Computed values

Compound & Space group & Case & Method & Remark & Result & measured \\
\hline
In3Al3P4As2 & Cm & - & PBE+D3(BJ) & doubtful: it includes the strain energy of another functional's geometry & heat of formation -0.34 eV per atom & - \\
Pb7Se6Te & C2/m, monoclinic & - & LDA & - & lowest optical-branch frequency at the BZ center (negative for an imaginary mode) 29.85 cm^-1 & - \\
WTiO4 & Cmmm, orthorhombic & - & GGA-PBEsol & - & volume 10.8 Å^3/atom & - \\
ZrTe2 & Pa-3, cubic & - & LDA & - & volume 28.5 Å^3/atom & - \\
face-centered cubic Pd & - & - & LDA & - & C44 86.35 GPa & C44 71.2 GPa (0 K, low-temperature limit) \\
wurtzite AlN & - & - & HSE06+D3(BJ)-ATM & - & computed direct band gap 5.385 eV & band gap 6.2 eV (wurtzite, 300 K, direct) \\
orthorhombic As & - & P = 0.5 GPa & r²SCAN+rVV10 & doubtful: it relaxed to a cell whose proportions differ from the given one's by over 8%; without LO-TO splitting & highest Γ-point phonon frequency 270 cm^-1 & As (Cmce) at ambient pressure: highest zone-centre phonon 254.5 cm⁻¹ (295 K, Raman) \\
PtCo2Al6 & P4/mmm, tetragonal & P = 4 GPa & GGA-PBEsol & - & volume 15.2 Å^3/atom & - \\